Simulation summary

| compound | symmetry | case | functional | heat of formation [eV/atom] | observed |
|---|---|---|---|---|---|
| MnSi2O6 | P42/mnm | - | r2SCAN+U | -2.6 | - |
| In₂C₃N₆ | R-3c, no. 167 | - | hybrid DFT (HSE06) | 0.1 | - |
| rock-salt MnO | Fm-3m | - | r2SCAN+rVV10 | -1.9 | formation enthalpy = -385 kJ/mol (cubic, 298 K) |
| Y4Mg3Sn | R-3m | - | DFT (r2SCAN) | -0.3 | - |
| magnesium chromium boride (MgCrB₄) | Pbam, no. 55 | no spin | DFT (r2SCAN) | -0.2 | - |
| titanium nitride (Ti₄N₅) | I4/m, no. 87 | - | r2SCAN+rVV10 | -1.8 | - |
| Fe-Co-Al compound Fe₅Co₆Al | I4/mmm, no. 139 | - | DFT (r2SCAN) | -0.3 | - |
| Ag2MgSnSe4 | P-42m | - | DFT (r2SCAN) | -0.6 | - |
| magnesium manganese oxide (MgMn₅O₈) | I-4m2, no. 119 | - | r2SCAN+U | -2.2 | - |
| Li3Ni4Ge2 | P-3m1 | - | DFT (r2SCAN) | -0.3 | - |
| spinel CdLu₂Se₄ | - | - | DFT (r2SCAN) | -1.7 | - |
| magnesium tungsten oxide (Mg₂WO₅) | Cmcm, no. 63 | - | hybrid DFT (HSE06) | -2.5 | - |
| lutetium bismuth oxide (LuBiO₃) | R3c, no. 161 | - | r2SCAN+rVV10 | -2.6 | - |
| Y4CuS3 | Cmmm | - | hybrid DFT (HSE06) | -1.7 | - |
| GeSbTe3 | R3m | - | optB86b-vdW | -0.1 | - |
| hafnium niobium aluminum carbide (Hf₃NbAl₂C₂) | P3m1, no. 156 | - | DFT (r2SCAN) | -0.7 | - |
| ullmannite-type PdSbS | P213 | - | DFT-PBEsol | -0.5 | - |
| palmierite-type Nb₂Ba₃O₈ | - | - | DFT (r2SCAN) | -3.2 | - |
| L21 GaMnCo₂ | - | - | DFT (r2SCAN) | -0.2 | formation enthalpy = -120 kJ/mol (powder, 298 K, high-temperature direct synthesis calorimetry) |
| SnSi₂O₆ | C2/c, no. 15 | - | DFT (r2SCAN) | -2.6 | - |
| scandium gallium oxide (Sc₄Ga₂O) | I4/mmm, no. 139 | - | DFT-PBEsol | -1.3 | - |
| indium(III) telluride | P-3m1, no. 164 | - | HSE06+D3 | -0.3 | In2Te3 (F-43m): formation enthalpy = -191.6 kJ/mol (298.15 K) |
| strontium copper scandium selenide (SrCuScSe₃) | Cmcm, no. 63 | - | DFT (r2SCAN) | -1.7 | - |
| Sr-Zn compound Sr₃Zn₂ | Cmmm, no. 65 | - | DFT (r2SCAN) | -0.2 | - |
| Ca3Al2O6 | R-3m | - | hybrid DFT (HSE06) | -3.0 | Ca3Al2O6 (Pa-3): formation enthalpy = -3561 kJ/mol, or -3.355 eV/atom (298 K) |
| Ru-Sn compound RuSn | P2₁3, no. 198 | - | DFT (r2SCAN) | 0.0 | - |
| DyCuGa3 | I-4m2 | - | DFT (r2SCAN) | -0.5 | - |
| In₄As₃Te | I-42m, no. 121 | - | DFT (r2SCAN) | -0.3 | - |
| thorium carbide (Th₂C) | R-3m, no. 166 | - | vdW-DF-cx | -0.2 | - |
| Sr4AsI5 | C2/m | - | hybrid DFT (HSE06) | -1.8 | - |
| Sc-V-Re compound Sc₂VRe₃ | R-3m, no. 166 | - | DFT (r2SCAN) | -0.3 | - |
| calcium hafnium nitride (CaHfN₂) | R-3m, no. 166 | - | r2SCAN+rVV10 | -1.9 | - |